Calculated properties

When Pb₃SnRu₂O₉ (space group P4/mmm) is calculated with WC, the computed band gap Eg is 0.00 eV.

We ran PBE on InPOF₅ (space group C2/m) and found that its computed band gap Eg is 2.87 eV.

We ran r2SCAN+rVV10 on B2 CoFe (space group Pm3̄m) and found that its computed band gap Eg is 0.00 eV. In experiments on CoFe (phase not stated), the band gap is 0 eV (metallic, no gap).

We ran rSCAN on Li3FeN2 (space group Ibam) (+5.4% shear strain between [001] and [100]) and found that its computed band gap Eg is 0.00 eV.

When Mg3SeTe2 (space group I-4m2) is calculated with PBEsol, the computed band gap Eg is 2.09 eV.

When SnCdO₂ (space group P4mm) is calculated with HSE06@PBE, the computed band gap Eg is 1.06 eV.

When cubic SrSnO₃ (space group Pm3̄m) is calculated with HSE06, the computed band gap Eg is 2.66 eV. Measurements on SrSnO3 (Pnma) find a band gap of 3.93 eV.

When Sr₂ZrSnO₆ (space group P4/mmm) is calculated with PBE, the computed band gap Eg is 2.04 eV.

When CuSbSe₂ (space group R3m) (P = 2 GPa) is calculated with RPBE, the computed band gap Eg is 0.00 eV. In experiments on CuSbSe2 (Pnma), the optical gap is 1.04 eV (taken as an indirect gap, at an unstated temperature, by diffuse reflectance, on a powder).

When GeZr₂O₆ (space group Immm) is calculated with LDA, the computed band gap Eg is 0.76 eV.

When Hg4CdTe5 (space group Imm2) is calculated with vdW-DF-cx, the computed band gap Eg is 0.00 eV. Measurements on Hg0.8Cd0.2Te (alloy, F-43m) find a band gap of 0.16 eV (298 K, optical absorption).

We ran SCAN on Cs₂YAsSe (space group P6̄m2) (uniaxial [112̄0] strain of +1.6%) (remark: doubtful: so small a gap may close between the k-points) and found that its computed band gap Eg is 0.07 eV.

When CaSc2Si2O8 (space group P-3c1) (-2.4% biaxial strain in the (0001) plane) is calculated with PBE, the computed band gap Eg is 4.77 eV.

We ran HSE06@PBE on ordered Sn₀.₅Si₄.₅C (space group P3) (biaxial ε∥ = +1%, (0001) plane) and found that its computed band gap Eg is 1.15 eV.

When TiSn₄S₈Se₂ (space group P3m1) is calculated with optB88-vdW, the computed band gap Eg is 0.22 eV.

We ran PBEsol on AgNbO3 (space group R-3) (on the lattice of NaNbO3) and found that its computed band gap Eg is 2.20 eV. In the lab, unstrained AgNbO3 (perovskite) shows a band gap of 2.8 eV.

When ferroelectric LiTaO3 (space group R3c) (+1.2% biaxial strain in the (0001) plane) is calculated with GLLB-SC, the computed band gap Eg is 6.22 eV. Experimentally, unstrained LiTaO3 (R3c) has a band gap of 4.7 eV.

We ran PBE on a sheet of CrCoSeTe (remark: doubtful) and found that its computed band gap Eg is 0.00 eV.

We ran PBE on ordered Hf₀.₇₅Zr₀.₂₅O₂ (space group I4̄2m) and found that its computed band gap Eg is 4.44 eV.

We ran PBEsol on Ga3AsP2O12 (space group C2) (-1.6% biaxial strain in the (001) plane) and found that its computed band gap Eg is 3.73 eV.

We ran LDA on Ti6AlSiC4 (space group P-6m2) (+3% biaxial strain in the (0001) plane) and found that its computed band gap Eg is 0.00 eV.

When AsSbSe₂Te (space group P2/m) is calculated with HSE06 (remark: doubtful: the step to a band edge, which was taken from another method's bands, may not hold here), the computed band gap Eg is 0.27 eV.

When rutile SnO₂ is calculated with PBE (remark: doubtful), the computed band gap Eg is 0.68 eV. When it is measured, the band gap is 3.5 eV (n-type electrode).

We ran LDA on Mg₄Sb₂Se (space group P4/mmm) (fixed Mg₄As₂Se cell) and found that its computed band gap Eg is 0.00 eV.